Calculated properties

TaTiW6 (P4/mmm) by DFT-PBEsol -> D(E) averaged from about 0.2 eV below to about 0.2 eV above EF 0.541 states/eV per atom, GH 111.3 GPa, Hill Young's modulus EH 294.8 GPa, C11 428.1 GPa, C12 219.6 GPa, C13 195.5 GPa
AuCr2Ni (P4/mmm) by hybrid DFT (HSE06) -> D(E) averaged from about 0.4 eV below to about 0.4 eV above EF 0.377 states/eV per atom, spin polarisation near the Fermi level -10.24 %, largest on-site spin moment 3.900 μ_B
As2In4PSb (I-4) by hybrid DFT (HSE06) -> computed E_gap 0.5 eV
FeZn2Al3Ga3 (P-62m) by MACE-MPA-0 (machine-learned potential) -> V/N 15 Å^3/atom
RuGaCl6 (R-3), -1.5% biaxial strain in the (0001) plane by hybrid DFT (HSE06) -> largest on-site spin moment 0.800 μ_B, strain energy 1.983 meV/atom, mean in-plane stress σ∥ (positive = tensile) -1.056 GPa
Sc2Te (P6_3mc) by WC -> V/N 25 Å^3/atom
chalcopyrite silver aluminum diselenide, uniaxial [001] strain of -0.5% by HSE03 -> computed E_gap 2.1 eV; vs experiment: unstrained AgAlSe2 (I-42d): band gap = 2.55 eV
FeS4V4 (I4/m) by DFT (r2SCAN) -> D(E) averaged from about 0.2 eV below to about 0.2 eV above EF 0.584 states/eV per atom, spin polarisation near the Fermi level 4.47 %, largest on-site spin moment 2.463 μ_B